Computed values

PET-OMAD-S (machine-learned potential) run on monoclinic O2Zr (No. 14) finished: volume per atom = 11.6 Å³/atom [measured: volume 11.73 Å³/atom (298 K, diffraction)]